Calculated properties

Q: What does DFT-HSE06 give for Ga4ZrO8 (C2/m)?
A: The volume is 11.8 Å^3/atom.

Q: What does DFT-HSE06 give for AcAlO3 (Pm-3m)?
A: The volume is 11.4 Å^3/atom.

Task: estimate the DFT-r2SCAN result for Ir1 Ni3 Sc4 (No. 229).
Answer: volume 15.9 Å^3/atom

Task: estimate the optB86b-vdW result for TiTaSe (P4/nmm).
Answer: volume 18.3 Å^3/atom

Task: estimate the r²SCAN+rVV10 result for Hg7Cd24AuTe32 (P-42m).
Answer: volume 34.5 Å^3/atom

Task: estimate the DFT-r2SCAN result for Ga2 Sc1 (No. 74).
Answer: volume 17.7 Å^3/atom
When it is measured, the volume is 18.06 Å³/atom (diffraction).

Task: estimate the DFT-HSE06 result for HAs3O6 (P21/c).
Answer: volume 16.0 Å^3/atom

Task: estimate the DFT-r2SCAN result for Au3 La1 (No. 194).
Answer: volume 22.7 Å^3/atom